Calculated properties

GeSi₂As₃ (Cm) by r2SCAN+D4 -> heat of formation -0.08 eV per atom
Mg24Zn4Ni3SnO32 (I4/mmm) by r2SCANh -> heat of formation -2.57 eV per atom
Ni₃Al₁₅Ge₄ (Im3̄m) by DFT-r2SCAN -> heat of formation -0.21 eV per atom
CeB2C2 (P4/mbm) by DFT-r2SCAN -> heat of formation -0.52 eV per atom
Mg₈In₈OSe₁₆S₃ (P3̄m1) by HSE06+D3 -> heat of formation -1.02 eV per atom
Na₃GdI₃Br₃ (Cm) by r2SCAN+rVV10 -> heat of formation -1.71 eV per atom
Cu₂GeTeS₂ (Imm2) by r2SCAN+rVV10 -> heat of formation -0.30 eV per atom
ZrMnPt₆ (P4/mmm) by DFT-r2SCAN -> heat of formation -0.83 eV per atom
TlAcO₃ (P2₁/m) by DFT-r2SCAN -> heat of formation -2.19 eV per atom
CeTiGe (P4/nmm) by DFT-r2SCAN -> heat of formation -0.70 eV per atom
epsilon-Ti2N (P42/mnm) by DFT-r2SCAN -> heat of formation -1.46 eV per atom; vs measured: formation enthalpy = -397.4 kJ/mol (handbook value quoted as experimental)
GaSb₂₄As₇S₄₈ (Cm) by r2SCAN+rVV10 -> heat of formation -0.28 eV per atom
CuAlP₂S₆ (R3) by r2SCAN+rVV10 -> heat of formation -0.55 eV per atom
LuHg5 (Cmmm) by DFT-r2SCAN -> heat of formation -0.19 eV per atom
Ti₄Cu₂In₅ (I4/mmm) by DFT-r2SCAN -> heat of formation -0.10 eV per atom
tetragonal SiS₂ (I4̄2d) by B3LYP -> heat of formation -0.69 eV per atom; vs measured: SiS2 (Ibam): formation enthalpy = -250.6 kJ/mol (298 K)
Tm₄Ge₃Si (Pmm2) by DFT-r2SCAN -> heat of formation -0.93 eV per atom
YCu₆Al₆ (Immm) by DFT-r2SCAN -> heat of formation -0.39 eV per atom
SrCa₃Ag₄ (Pmm2) by DFT-r2SCAN -> heat of formation -0.29 eV per atom
TmCoSi₂ (Cmcm) by DFT-r2SCAN -> heat of formation -0.75 eV per atom
LaCuW₂O₈ (P1̄) by DFT-r2SCAN -> heat of formation -2.47 eV per atom
YMg₆Zr (P4/mmm) by r2SCAN+rVV10 -> heat of formation -0.03 eV per atom
Sr3Al2As4 (C2/c) by DFT-r2SCAN -> heat of formation -1.17 eV per atom
Ba3CoNb2O9 (P-3m1) by r2SCAN+U -> heat of formation -3.06 eV per atom